Calculated properties

GeBiTe3 [R-3] by PET-OMat-S+D3(BJ) (machine-learned potential) (remark: without LO-TO splitting) -> highest Γ-point phonon frequency 276 cm⁻¹
wurtzite silicon carbide, [1-100] axis strained uniaxially by +1.2% by GFN1-xTB (tight binding) -> cell volume per atom 11.4 Å³ per atom; vs experiment: unstrained SiC (P63mc): volume 10.34 Å³/atom (diffraction)
VTa3N2 [P3m1] by DFT (r2SCAN) -> product of resistivity and electron mean free path along the c direction 9.380 10⁻¹⁶ Ω m²
cadmium selenide [R3m], keeping the CdS lattice by DFT-PBEsol -> mean distance to the closest neighbouring atom 2.522 Å, ⟨dNN⟩ (Se site, 4-fold coordination) 2.522 Å
Pd2ScY [Fm-3m] by DFT-PBEsol -> room-temperature resistivity 13.6 μΩ cm
Al4Pd2SrBa [Amm2] by DFT-PBEsol -> cell volume per atom 22.8 Å³ per atom
YLa2Mg [P4mm], +0.8% (001) biaxial strain by MACE-MPA-0 (machine-learned potential) -> cell volume per atom 32.7 Å³ per atom
Ga2FeMn [P4/mmm] by HISS (remark: doubtful: it relaxed to a cell whose proportions differ from the given one's by over 8%) -> net magnetic moment μ 1.64 μB/atom
PtPdTiTe3Se3 [R3] by rVV10 -> cell volume per atom 25.1 Å³ per atom
In3MgBa [I-4m2] by DFT (r2SCAN) (remark: without LO-TO splitting) -> highest Γ-point phonon frequency 192 cm⁻¹
Sn7C [Pm] by DFT-PBEsol -> minimum optical phonon frequency ω_min at the Γ point (imaginary modes negative) 17.96 cm⁻¹
CdSr2AsSb [Cmc2_1], +1.5% (010) biaxial strain by hybrid DFT (HSE06) -> calculated direct band gap 0.877 eV, strain-induced change in total energy 3.517 meV per atom, average in-plane normal stress (+ tensile, − compressive) 1.167 GPa
RuW3CN [C2] by r2SCAN+SOC -> D(E) averaged from about 0.4 eV below to about 0.4 eV above EF 0.472 states/eV per atom
MoLi3O3F3 [R3] by hybrid DFT (HSE06) -> calculated direct band gap 5.748 eV
BaSiF6 [Fm-3m] by N12 -> Hill-averaged shear modulus GH 17.84 GPa, aggregate Young's modulus Y (VRH) 47.74 GPa, second-order elastic constant C11 122.3 GPa, second-order elastic constant C12 12.39 GPa, second-order elastic constant C44 6.38 GPa
Zr2LaKO6 [P4/mmm] by SevenNet-0 (machine-learned potential) (remark: without LO-TO splitting) -> highest Γ-point phonon frequency 743 cm⁻¹
SbO2At [Cmcm], -2% (001) biaxial strain by HSE06+D3(BJ) -> D(E) averaged from about 0.2 eV below to about 0.2 eV above EF 0.136 states/eV per atom, strain-induced change in total energy 11.44 meV per atom, average in-plane normal stress (+ tensile, − compressive) -4.849 GPa
Ni3Ge [P63/mmc], +2.4% uniaxial strain along [1-100] by PET-OMat-S (machine-learned potential) -> cell volume per atom 11.5 Å³ per atom
CaSc2In3 [P4/mmm] by optB86b-vdW (remark: doubtful: it includes the strain energy of another functional's geometry) -> formation enthalpy -0.46 eV atom⁻¹
CuIn3N2S2 [P-4m2] by DFT-PBEsol -> minimum optical phonon frequency ω_min at the Γ point (imaginary modes negative) 61.79 cm⁻¹
Al2Mg2S3Te2 [P-3m1] by M06 -> calculated direct band gap 4.356 eV
Cr3Sr2As2O2 [I-4m2] by DFT (r2SCAN) -> lattice constant a 4.052 Å, unit-cell parameter c 18.59 Å, density 5.581 g/cm³, mean distance to the closest neighbouring atom 2.383 Å, minimum first-shell coordination distance d_min of Cr 2.026 Å, distance from Cr to its farthest first-shell neighbor 2.540 Å
Zn3PdPt2Zr3 [P-62m] by r2SCAN+SOC -> calculated bandgap energy 0.00 eV
ZrSe2Br2 [C2/m] by DFT (LDA) -> mh* (harmonic average over directions) 1.931 m_0
K2SbBr5 [C2] by DFT-PBEsol -> mh* (harmonic average over directions) 0.928 m_0
WCdBa2O6 [I4/m], at a pressure of 6 GPa by DFT (LDA) -> cell volume per atom 13.5 Å³ per atom
ZnCoZrSc [P4mm], strained +1.5% in shear between [001] and [100] by DFT (r2SCAN) -> mean distance to the closest neighbouring atom 2.776 Å, minimum first-shell coordination distance d_min of Zn 2.854 Å, distance from Zn to its farthest first-shell neighbor 3.314 Å
GaMgZn2Sr [I4mm] by DFT-PBEsol -> product of resistivity and electron mean free path along the c direction 13.87 10⁻¹⁶ Ω m²
Mo2Nb3 [Fmmm] by HSEsol -> cell volume per atom 16.4 Å³ per atom
Ga2ZnPdLa [I-4m2] by hybrid DFT (HSE06) (remark: without LO-TO splitting) -> highest Γ-point phonon frequency 207 cm⁻¹
Ru5Ag2 [I4/mmm] by DFT (r2SCAN) -> second-order elastic constant C33 280.6 GPa, second-order elastic constant C44 97.40 GPa, Poisson's ratio (Voigt–Reuss–Hill average) 0.290, longitudinal acoustic velocity (polycrystalline average) 5.476 km s⁻¹, aggregate shear-wave velocity VS 2.978 km s⁻¹, Debye temperature from elastic constants 404.9 K
Sn2CuAu2Co [Immm] by PET-OMat-S (machine-learned potential) (remark: not the ground state) -> minimum optical phonon frequency ω_min at the Γ point (imaginary modes negative) 52.50 cm⁻¹